Computed values

When KBaP (F-43m) is calculated with MACE-MPA-0 (machine-learned potential), the average volume per atom is 36.6 A^3/atom.
When Ga4NP3 (R3m, rhombohedral) is calculated with DFT-PBEsol, the average volume per atom is 17.9 A^3/atom.
When Ir3In2Al (P4/mmm) (+1.2% biaxial strain in the (001) plane) is calculated with PET-OMat-S (machine-learned potential), the average volume per atom is 16.2 A^3/atom.
When YGa2 (Cmcm) is calculated with DFT-r2SCAN, the average volume per atom is 21.4 A^3/atom. Measurements on YGa2 (P6/mmm) find a volume of 21.05 Å³/atom (diffraction).
We ran DFT (LDA) on Mg2SSe4Zn3 (R3m, rhombohedral) and found that its average volume per atom is 22.5 A^3/atom.
We ran DFT-HSE06 on Pd2Ti3W (Cmmm, orthorhombic) and found that its average volume per atom is 15.6 A^3/atom.
We ran DFT-PBEsol on N4RuW3 (P-3m1, trigonal) and found that its average volume per atom is 9.9 A^3/atom.
We ran SCAN on Co2Ga2Ge (P-3m1, trigonal) and found that its average volume per atom is 13.1 A^3/atom.
When rutile-type zirconium(IV) oxide (P42/mnm, tetragonal) (+3% biaxial strain in the (001) plane) is calculated with PET-MAD-S 1.6 (machine-learned potential), the average volume per atom is 13.4 A^3/atom. Measurements on unstrained ZrO2 (P21/c) find a volume of 11.72 Å³/atom (diffraction).
We ran DFT-PBEsol on Cd2MgS2Te (Imm2, orthorhombic) and found that its average volume per atom is 26.9 A^3/atom.
When Si6Ta2Ti (C222, orthorhombic) is calculated with PET-MAD-S 1.6 (machine-learned potential), the average volume per atom is 14.1 A^3/atom.
When OsPSb (Pmn21, orthorhombic) is calculated with DFT-PBEsol, the average volume per atom is 17.8 A^3/atom.